DFT (PBE) run on MgSnSiO5 (Amm2) finished: volume = 11.5 Å³/atom
PET-OMat-S (machine-learned potential) run on NiCoB2 (Amm2) finished: volume = 7.9 Å³/atom
DFT (PBE) run on Ga4PN3 (P-43m) finished: volume = 13.8 Å³/atom
Buckingham (force field) run on titanium dioxide (TiO2) (Pnma) (remark: doubtful: it relaxed to a cell whose proportions differ from the given one's by over 8%) finished: volume = 17.2 Å³/atom; vs experimental value: TiO2 (P42/mnm): volume = 10.39 Å³/atom (300 K, diffraction)
DFT (PBEsol) run on cesium antimony bromide (Cs3Sb2Br9) (P-3m1) finished: volume = 36.7 Å³/atom; vs experimental value: volume = 37.80 Å³/atom (diffraction)
DFT (PBE) run on Al3P2As (Cm) finished: volume = 21.8 Å³/atom
DFT (PBEsol) run on Pd2NiTi5Si8 (Pm) finished: volume = 14.1 Å³/atom
SevenNet-0+D3(BJ) (machine-learned potential) run on GeSi3O8 (Cmmm) finished: volume = 8.3 Å³/atom
r2SCAN+SOC run on Hf2ZrTiO8 (I-4) finished: volume = 10.9 Å³/atom
SevenNet-0 (machine-learned potential) run on In2Pd4CaSr3 (P1) finished: volume = 25.7 Å³/atom
PET-MAD-S 1.6 (machine-learned potential) run on WZrSi4 (F222) finished: volume = 14.7 Å³/atom
DFT (PBE) run on PbSnCs2I6 (Pmn2_1) finished: volume = 47.9 Å³/atom
DFT-LDA run on Li4Si3GeO10 (P1) finished: volume = 11.3 Å³/atom
DFT (PBEsol) run on SnSiO4 (Pnc2) finished: volume = 9.8 Å³/atom
rigid-ion Morse (force field) run on Ti2ZrSrBa2O9 (P-3m1) finished: volume = 13.2 Å³/atom
PET-OMAD-S (machine-learned potential) run on Na3AsSe4 (P-421c) finished: volume = 24.3 Å³/atom
Stillinger-Weber (force field) run on zincblende cadmium selenide (F-43m) finished: volume = 27.7 Å³/atom; vs experimental value: CdSe (P63mc): volume = 28.05 Å³/atom (diffraction)
DFT-LDA run on BiAgK2 (Cmcm) finished: volume = 32.7 Å³/atom; vs experimental value: BiAgK2 (C2221): volume = 35.01 Å³/atom (diffraction)
PBE+D3(BJ) run on CdI2-type nickel dioxide finished: volume = 10.1 Å³/atom
PET-OMat-S (machine-learned potential) run on ZnCdV2O7 (C2) finished: volume = 13.8 Å³/atom
Tersoff (force field) run on 2H-SiGe finished: volume = 21.3 Å³/atom
GFN1-xTB (tight binding) run on α-tin finished: volume = 34.4 Å³/atom; vs experimental value: volume = 34.19 Å³/atom (diffraction)
MACE-MPA-0 (machine-learned potential) run on InAlSe3 (Cc) finished: volume = 28.5 Å³/atom
SCAN run on SnS (Pnma) (remark: doubtful: it relaxed to a cell whose proportions differ from the given one's by over 8%) finished: volume = 25.1 Å³/atom; vs experimental value: volume = 24.19 Å³/atom (diffraction)
DFT-LDA run on Ag2MgGeTe4 (C2) finished: volume = 30.3 Å³/atom
DFT (PBEsol) run on NiWMoTiGe8 (Pm) finished: volume = 15.7 Å³/atom
rigid-ion Morse (force field) run on ZnMgO2 (R-3m) finished: volume = 9.3 Å³/atom
DFT (PBE) run on Sn2SiGeO8 (P1) finished: volume = 18.8 Å³/atom
DFT (PBEsol) run on Cu3Ti-type SnCu3 finished: volume = 13.9 Å³/atom; vs experimental value: volume = 14.05 Å³/atom (diffraction)
PET-OMAD-S (machine-learned potential) run on CuPt-ordered Ga2AsSb finished: volume = 25.6 Å³/atom
PET-OMat-S (machine-learned potential) run on Ga2In2P3As (Amm2) finished: volume = 24.3 Å³/atom
PET-OMat-S (machine-learned potential) run on RhMn (Pm-3m) finished: volume = 13.9 Å³/atom; vs experimental value: volume = 14.10 Å³/atom (diffraction)